Simulation summary

| Formula | Symmetry | Case | Functional | Remark | Energy of formation [eV per atom] | expt. |
|---|---|---|---|---|---|---|
| WMoPt3Al7 | P312, no. 149 | - | rev-vdW-DF2 | doubtful: it includes the strain energy of another functional's geometry | -0.40 | - |
| HfSnS3Se | Cm, no. 8 | - | DFT-PBE | doubtful: it includes the strain energy of another functional's geometry | -0.86 | - |
| Tl2Ga2STe3 | Cmcm, no. 63 | - | DFT-PBE | - | -0.41 | - |
| PbCdTe2 | R-3m, no. 166 | - | RPBE | doubtful: it includes the strain energy of another functional's geometry | -0.36 | - |
| RuNiPtAl3 | C2/m, no. 12 | - | DFT-PBEsol | - | -0.80 | - |
| B2 HfRu | - | - | vdW-DF-cx | - | -0.78 | formation enthalpy -183.6 kJ/mol, or -0.9514 eV/atom (calorimetry) |
| β-InSe | P63/mmc | sheet, 1 layer | PBE+D4+SOC | doubtful: it includes the strain energy of another functional's geometry | -0.41 | - |
| SnGeSi2O8 | C2, no. 5 | - | DFT-PBE | - | -2.10 | - |
| Sc2AlN3 | Cmc21 | - | DFT-PBE | doubtful: it includes the strain energy of another functional's geometry | -1.60 | - |
| SnGeS4 | P2/m | - | PBE+D3(BJ) | - | -0.44 | - |
| TiMo | Cmmm, no. 65 | - | DFT (LDA) | doubtful: it includes the strain energy of another functional's geometry | -0.11 | - |
| MgGeAs2 | Pna21 | - | PET-OMat-S (machine-learned potential) | - | -0.26 | - |